tiemannite (mercuric selenide), (001) biaxial strain, ε = +3%; MACE-MPA-0 (machine-learned potential) (remark: without LO-TO splitting); highest zone-center phonon frequency 104 cm-1; vs lab value: unstrained HgSe (F-43m): highest zone-centre phonon 133 cm⁻¹ (90 K, Raman scattering)